Simulation summary

With r2SCAN+rVV10, we obtain for Sb in P63mc a volume of 33.5 Å³ per atom. As measured, Sb (R-3m) has a volume of 29.99 Å³/atom (78 K, diffraction). With r2SCAN+rVV10, we obtain for orthorhombic Rb2VCl4 in Cmcm a density of 3.08 g/cm³, an energy above competing phases of 39 meV/atom and a cohesive energy of 3.77 eV/atom.